Computed values

## C14H10Br4FeS9 in P-1
r2SCAN+D3(BJ) results
computed band gap Eg: 0.0 eV

## S1 Se1 Te2 Zn4 in #40
PET-OMat-S (machine-learned potential) results
S-wave velocity of the polycrystalline material: 2.184 km/s
elastic Debye temperature θD: 246.4 K

## Co4 Pt1 Ti5 in #123
optB86b-vdW results
DOS within ~0.2 eV of EF: 1.270 states/eV per atom
spin polarization near the Fermi level: 4.18 %
maximum site-projected spin moment: 0.507 μB

## PdSe2 in C2/c
rVV10 results
ΔEf: -0.3 eV/atom

## Co3 Cu5 in #123
PBEsol results
remark: doubtful
magnetocrystalline anisotropy energy (MAE, easy axis positive): 0.093 meV atom⁻¹
MAE density (easy axis if positive): 1.355 MJ/m³

## Hg4 Se1 Te4 Zn1 in #160
SevenNet-l3i5 (machine-learned potential) results
remark: without LO-TO splitting
highest Γ-point phonon frequency: 157 cm⁻¹

## In4AlP4As in R3m
r2SCAN results
cell volume per atom: 25 Å³ per atom

## B-type Sc₂O₃ in #12, at 3 GPa
HSE06 results
cell volume per atom: 11 Å³ per atom
lab value: Sc2O3 (Ia-3) at ambient pressure: volume = 11.89 Å³/atom (296 K, diffraction)

## Zr2SeS in Aem2
PET-OMat-S (machine-learned potential) results
bulk modulus B0: 77 GPa

## S2 Sc4 Si1 Sn1 in #119
r2SCAN results
cell volume per atom: 21 Å³ per atom

## Ge4 Ni4 Ru1 Ti3 in #156
PET-OMat-S (machine-learned potential) results
remark: without LO-TO splitting
highest Γ-point phonon frequency: 317 cm⁻¹

## Ca1 Ni8 Sn4 Sr1 in #97, (110) biaxial strain, ε = +1.6%
PBEsol results
cell volume per atom: 16 Å³ per atom

## Cs3Rb3Bi2 in P3m1
PBEsol results
ΔEf: -0.4 eV/atom

## Au1 Co2 Cu1 Pt4 in #99
HSE06 results
computed band gap Eg: 0.0 eV

## Cr5 Ta3 in #65, ε_[010] = +3%, uniaxial
r2SCAN results
a-axis length: 6.031 Å
b-axis length: 8.856 Å
c: 4.178 Å
crystal density: 11.95 g/cc
mean distance to the closest neighbouring atom: 2.567 Å
minimum distance from Cr to its nearest neighbors: 2.540 Å

## Ge2 Hg1 Ni8 Zn5 in #65, (001) biaxial strain, ε = +2.4%
SevenNet-0 (machine-learned potential) results
cell volume per atom: 13 Å³ per atom

## ilmenite-type ZnTiO₃, (0001) biaxial strain, ε = +2%
rigid-ion Morse (force field) results
cell volume per atom: 11 Å³ per atom

## Bi2 Te3 in #164
rev-vdW-DF2 results
cell volume per atom: 36 Å³ per atom
lab value: Bi2 Te3 (R-3m): volume = 33.87 Å³/atom (diffraction)

## Cr1 Sb2 Se6 in #146
sX-LDA results
magnetization M: 0.3 Bohr magnetons per atom

## Al3 As7 B2 In2 in #160, (0001) biaxial strain, ε = -3%
r2SCAN results
cell volume per atom: 21 Å³ per atom

## HfZrMo4O16 in Pm, +0.8% biaxial strain in the (001) plane
r2SCAN results
strain energy per atom: 0.638 meV atom⁻¹
direction-averaged in-plane stress σip (positive for tension): 0.926 GPa

## Ag3 Bi1 Se4 in #121, (001) biaxial strain, ε = +2.4%
MVS results
DOS within ~0.2 eV of EF: 0.462 states/eV per atom

## C1 I2 Sc2 in #164
M06-SX results
computed band gap Eg: 0.9 eV

## Ga3 O7 P1 in #160
vdW-DF2 results
computed band gap Eg: 3.4 eV